Ba3Cr5O14Sr2 (space group P-3m1) was studied in PBE+U, where its ΔE_f equals -2.63 eV atom⁻¹. Experimentally, TiCo (Pm-3m) has a formation enthalpy of -82.6 kJ/mol, or -0.428 eV/atom (298 K, direct synthesis calorimetry). Within LAK, B2 TiCo (space group Pm-3m) (remark: doubtful: it includes the strain energy of another functional's geometry) is found to have a ΔE_f of -0.35 eV atom⁻¹. Within revTPSS, AgNiRh6 (space group P-6m2) (remark: doubtful: it includes the strain energy of another functional's geometry) is found to have a ΔE_f of 0.21 eV atom⁻¹. Within r2SCAN meta-GGA, O6PbSnZr2 (space group Pmm2) (remark: doubtful: it includes the strain energy of another functional's geometry) is found to have a ΔE_f of -2.70 eV atom⁻¹. Within PBE+U, TlMn3VO6 (space group Cm) is found to have a ΔE_f of -1.86 eV atom⁻¹. Within DFT-LDA, a two-dimensional crystal of CoNiSeTe (remark: doubtful: it relaxed to a cell whose proportions differ from the given one's by over 8%) is found to have a ΔE_f of 0.04 eV atom⁻¹. ZrMn6Sn4Ge2 (space group P6/mmm) was studied in DFT (PBE), where its ΔE_f equals -0.12 eV atom⁻¹. Within r2SCAN+rVV10, MoReSe4 (space group Cm) (remark: doubtful: it includes the strain energy of another functional's geometry) is found to have a ΔE_f of -0.45 eV atom⁻¹. Bi4SeTe (space group P-3m1) was studied in DFT (PBEsol), where its ΔE_f equals -0.12 eV atom⁻¹. FeMnNi5Pt (space group Pmm2) was studied in DFT (PBEsol), where its ΔE_f equals -0.14 eV atom⁻¹. Within r2SCAN meta-GGA, Sc5AlN6 (space group P31m) (remark: doubtful: it includes the strain energy of another functional's geometry) is found to have a ΔE_f of -1.95 eV atom⁻¹. Within PBE+U, CaNi4O8Sr (space group Pmmn) is found to have a ΔE_f of -1.65 eV atom⁻¹. 2H-WSSe (space group P63mc) was studied in rSCAN (remark: doubtful: it includes the strain energy of another functional's geometry), where its ΔE_f equals -0.77 eV atom⁻¹. Within DFT (PBE), Mg3CdZn4O8 (space group Pm) is found to have a ΔE_f of -1.84 eV atom⁻¹. AgBiGe2P4 (space group I-4) was studied in DFT (PBE), where its ΔE_f equals 0.09 eV atom⁻¹. Within PET-OMAD-S (machine-learned potential), TiW (space group P3m1) is found to have a ΔE_f of 0.27 eV atom⁻¹. Within DFT (PBE), CdCoO2 (space group Pmmm) is found to have a ΔE_f of -0.64 eV atom⁻¹. CHfMoN (space group R3m) was studied in MACE-MPA-0 (machine-learned potential), where its ΔE_f equals -0.82 eV atom⁻¹. O9Pb3Ti2Zr (space group Cm) was studied in DFT (PBEsol), where its ΔE_f equals -2.46 eV atom⁻¹. S2SeTeZn4 (space group P3m1) (P3m1 ordering, 30% unlike pairs) was studied in DFT-LDA (remark: doubtful: it includes the strain energy of another functional's geometry), where its ΔE_f equals -0.62 eV atom⁻¹. Within PBE+SOC, GePbSn2 (space group P3m1) is found to have a ΔE_f of 0.16 eV atom⁻¹. Within DFT-LDA, TaIrO4 (space group Cmmm) (remark: doubtful: it includes the strain energy of another functional's geometry) is found to have a ΔE_f of -2.13 eV atom⁻¹. Within SevenNet-l3i5 (machine-learned potential), HfZrNb2O8 (space group C222) is found to have a ΔE_f of -2.88 eV atom⁻¹. Within rev-vdW-DF2, S3TeTi2 (space group P3m1) is found to have a ΔE_f of -1.14 eV atom⁻¹.